Calculations on Mn₂O₄B [P2₁/c, no. 14] with r2SCAN+U yield an electron density-of-states effective mass of 13 m_0, an electron effective density of states (Nc) at room temperature of 1.1e+21 per cm³, an energy offset of the next same-spin conduction band of 0.00 eV, a hole mass of 7.5 m_0, an effective hole mass for density of states calculations of 10 m_0 and a N_v at room temperature of 7.9e+20 per cm³.
Calculations on Ti4Zn2O [Fd-3m] with DFT (r2SCAN) yield an unsigned quadrupole coupling constant (QCC) of O of 0.080 MHz and a highest ν_NQR(O) of 0.024 MHz.
Calculations on β-SeO₂ [Pmc2₁, no. 26] with r2SCAN+rVV10 yield an electron effective mass along a of 0.44 m_0, an electron effective mass along the b axis of 2.3 m_0 and an effective mass of electrons along the crystallographic c axis of 6.4 m_0.
Calculations on the Sc-Ta-Ni-Al compound ScTaNi₄Al₂ [P4/mmm, no. 123] with DFT (r2SCAN) yield a Fermi-level DOS including spin-orbit effects of 0.63 per eV per atom and a cohesive energy with SOC of 5.19 eV/atom.
With DFT (r2SCAN), we obtain for Ba₃Rh₇Si₂ (barium rhodium silicide) [R3̄m, no. 166] a ⟨ε_2^inter⟩ (800–2500 nm) of 45.
Calculations on CsCuPaTe3 [Cmcm] with r2SCAN+rVV10 yield an electron effective mass along a of 3.8 m_0, an effective mass of electrons along the crystallographic c axis of 11 m_0 and an electron effective mass along the b axis of 18 m_0.
Calculations on Rb₃SeF₇ [P4/mbm, no. 127] with r2SCAN shifted to the HSE06 gap yield an E_onset (direct absorption, α = 1/μm) of 5.87 eV, a theoretical onset energy in excess of the band gap E_g of 0.14 eV, an E_onset (direct absorption, α = 10/μm) of 5.87 eV, an α_dir(589 nm) of 0.00 per μm and a photovoltaic efficiency limit of a 0.5 μm film from direct optical transitions of 0.0 %.
With hybrid DFT (HSE06), we obtain for RaEu₂NiO₅ (radium europium nickel oxide) [Immm, no. 71] a size of the largest magnetic moment inside any europium atomic sphere of 5.90 μB and a size of the largest magnetic moment inside any nickel atomic sphere of 1.64 μB.
Calculations on GeO₂ [Ama2, no. 40] with r2SCAN shifted to the HSE06 gap yield a n_∞ of 1.59, an optical permittivity ε_opt of 2.52, a 589 nm refractive index of 1.60, a long-wavelength refractive-index anisotropy of 0.015, a birefringence at 589 nm of 0.016 and a reciprocal dispersive power of 50. As measured, GeO2 (P42/mnm) has an electronic permittivity of 4.1 (in the basal plane). As measured, GeO2 (hexagonal, P3121) has a size of the birefringence of 0.04. As measured, GeO2 (quartz, P3121) has a refractive index of 1.735.
Calculations on Sc3MgN [P21/m] with DFT (r2SCAN) yield a net magnetization of 0.00 μ_B/atom.
Calculations on SiS₂ [I2₁2₁2₁, no. 24] with DFT (r2SCAN) yield an effective mass of electrons along the crystallographic c axis of 0.53 m_0, an electron effective mass along the b axis of 0.54 m_0 and an electron effective mass along a of 1.6 m_0.
Calculations on Ni7Sn8 [P2/m] with DFT (r2SCAN) yield a theoretical band gap including spin-orbit coupling of 0.00 eV.
With r2SCAN+U, we obtain for TlPuAs₂O₈ [C2/m, no. 12] a theoretical minimum direct band gap of 1.27 eV and a theoretical band gap including spin-orbit coupling of 1.19 eV.
Calculations on Ba₅Ge₂Te₂ [Cmce, no. 64] with r2SCAN+rVV10 yield a mean atomic volume of 38.1 A^3/atom.
With r2SCAN+rVV10, we obtain for RbK₃Na₂Cl₆ (rubidium potassium sodium chloride) [C2/m, no. 12] an electron effective mass of 0.44 m_0.
With DFT (r2SCAN), we obtain for Rh₃Zn₂Ge (rhodium zinc germanide) [P3̄m1, no. 164] a shear modulus μ of 87.0 GPa, a Young's modulus of 229 GPa, a lateral contraction ratio ν of 0.32, a ρ of 10.6 g/cm3, a bulk modulus (K) of 208 GPa and an elastic anisotropy index Aᵁ of 0.09.
With DFT (r2SCAN), we obtain for the Sm-Co-Ga compound Sm₂CoGa₈ [P4/mmm, no. 123] a volume-normalized absorption cross section of a small nanosphere in water (400–700 nm) of 11 μm²/μm³ and a volume-normalized absorption cross section of a small nanosphere in water (700–1350 nm) of 3.9 μm²/μm³.
Calculations on Na₂Au₂ThTe₄ (sodium gold thorium telluride) [C2/m, no. 12] with r2SCAN+rVV10 yield an electron density-of-states effective mass of 0.50 m_0, an electron effective density of states (Nc) at room temperature of 8.7e+18 per cm³, a CB1–CB2 separation of 0.47 eV, a hole mass of 0.33 m_0, an effective hole mass for density of states calculations of 0.68 m_0 and a N_v at room temperature of 1.4e+19 per cm³.
With DFT (r2SCAN), we obtain for YNiP₂ (yttrium nickel phosphide) [I4̄m2, no. 119] a formation energy per atom of -1.15 eV/atom.
With DFT (r2SCAN), we obtain for the Ce-Sn compound Ce₃Sn₇ [Cmmm, no. 65] a maximum spin moment within an atomic sphere of 0.98 μB.
With r2SCAN+rVV10, we obtain for RbAs4O6At [P6/mmm] an electron density-of-states effective mass of 0.44 m_0, an electron effective density of states (Nc) at room temperature of 7.2e+18 per cm³, a CB1–CB2 separation of 0.13 eV, a hole mass of 0.87 m_0, an effective hole mass for density of states calculations of 2.4 m_0 and a N_v at room temperature of 9.3e+19 per cm³.
With DFT (r2SCAN), we obtain for RbLiZrF6 [P-31c] an E_hull of 37 meV per atom, a crystal binding energy relative to isolated atoms of 5.13 eV/atom and a ρ of 3.20 g/cm3.
Calculations on MgMnCr₄Se₈ (magnesium manganese chromium selenide) [F4̄3m, no. 216] with DFT (r2SCAN) yield a N_v at room temperature of 1.6e+20 per cm³, a separation of the two highest valence bands in the VBM spin channel of 0.00 eV and an energy spacing ΔE between the α- and β-spin valence-band tops of 0.58 eV.
Calculations on SrCaCuO₃ (strontium calcium copper oxide) [C2/m, no. 12] with hybrid DFT (HSE06) yield a theoretical minimum direct band gap of 3.49 eV.